At the PBEsol level, MnFeNi [P3m1] shows an average volume per atom of 10.2 Å3/atom. Experiment gives Ru (P63/mmc) a volume of 13.55 Å³/atom (diffraction). At the PBE level, hcp Ru [P63/mmc] shows an average volume per atom of 13.7 Å3/atom. Measurements on YNi2Si2 (I4/mmm) find a volume of 14.97 Å³/atom (diffraction). According to PET-MAD-S 1.6 (machine-learned potential), tetragonal YNi2Si2 [No. 139] has an average volume per atom of 14.8 Å3/atom. At the PBEsol level, monoclinic FeNiB2 [No. 11] shows an average volume per atom of 7.7 Å3/atom. According to SevenNet-0 (machine-learned potential), MgZn3O4 [Imm2] has an average volume per atom of 11.8 Å3/atom. According to PBE+D3(BJ), triclinic AgAlCl4 [No. 2] has an average volume per atom of 22.5 Å3/atom. According to PBEsol, monoclinic ordered Mg0.75Zn0.25O [No. 6] has an average volume per atom of 11.9 Å3/atom. At the PBEsol level, GeSiCSn [R3m] shows an average volume per atom of 18.4 Å3/atom. At the MACE-MPA-0 (machine-learned potential) level, Ni3Ga2Sb2 [C2/m] shows an average volume per atom of 17.2 Å3/atom. At the PBEsol level, In2Sc3N5 [C2/m] shows an average volume per atom of 11.8 Å3/atom. At the PBEsol level, tetragonal TiRu2Al [No. 123] shows an average volume per atom of 13.7 Å3/atom. Experimentally, Bi2S3 (Pnma) has a volume of 25.11 Å³/atom (diffraction). According to SevenNet-0+D3(BJ) (machine-learned potential), bismuthinite (Bi2S3) has an average volume per atom of 23.8 Å3/atom. At the r2SCAN level, orthorhombic TaVSi4 [No. 22] shows an average volume per atom of 13.6 Å3/atom. According to PBE, trigonal ordered Sn0.25Ge0.75 [No. 156] has an average volume per atom of 26.9 Å3/atom. In the lab, GeS (Pnma) shows a volume of 20.48 Å³/atom (diffraction). At the RPBE level, rock-salt GeS [No. 225] shows an average volume per atom of 20.6 Å3/atom. Experiment gives Nb2O5 (C2/c) a volume of 11.91 Å³/atom (diffraction). At the PBE level, orthorhombic Nb2O5 [No. 55] shows an average volume per atom of 17.8 Å3/atom. At the PBE+D3(BJ) level, triclinic ordered AsSbSe0.5STe1.5 [No. 2] shows an average volume per atom of 26.3 Å3/atom. At the PBE level, In3Ga3P5As [P1] shows an average volume per atom of 24.0 Å3/atom. At the PBEsol level, monoclinic ordered Ga0.75Al0.25N [No. 6] shows an average volume per atom of 11.1 Å3/atom. At the PBE level, orthorhombic Ni2InSb [No. 31] shows an average volume per atom of 17.0 Å3/atom. According to PBEsol, In3P2As [I-4m2] has an average volume per atom of 26.3 Å3/atom. According to PET-OMAD-S (machine-learned potential), Nb2AsP [Pmm2] has an average volume per atom of 16.4 Å3/atom. At the SevenNet-0 (machine-learned potential) level, trigonal In2CO [No. 156] shows an average volume per atom of 16.9 Å3/atom. At the PET-OMAD-S+D3(BJ) (machine-learned potential) level, tetragonal ordered Al0.25In0.5Ga0.25As [No. 111] shows an average volume per atom of 24.6 Å3/atom. At the r2SCAN level, Li4SeS3 [P3m1] shows an average volume per atom of 17.0 Å3/atom. At the PBEsol level, orthorhombic Ti2NbC3 [No. 71] shows an average volume per atom of 10.3 Å3/atom. When Ge (Fd-3m) is measured, the volume is 22.64 Å³/atom (298 K, diffraction). At the PET-MAD-S 1.6 (machine-learned potential) level, Ge shows an average volume per atom of 23.0 Å3/atom. According to PBE, hexagonal Cu3Zn [No. 187] has an average volume per atom of 12.4 Å3/atom. In experiments on Al2Cu (I4/mcm), the volume is 14.96 Å³/atom (diffraction). According to PET-MAD-S 1.6 (machine-learned potential), Al2Cu [C2/m] has an average volume per atom of 14.1 Å3/atom. At the PBEsol level, orthorhombic ordered In0.8Ga0.2As [No. 44] shows an average volume per atom of 27.0 Å3/atom. At the LDA level, cubic ordered ScAs0.75P0.25 [No. 221] shows an average volume per atom of 18.8 Å3/atom. At the PBEsol level, BaSiO3 [P212121] shows an average volume per atom of 15.8 Å3/atom.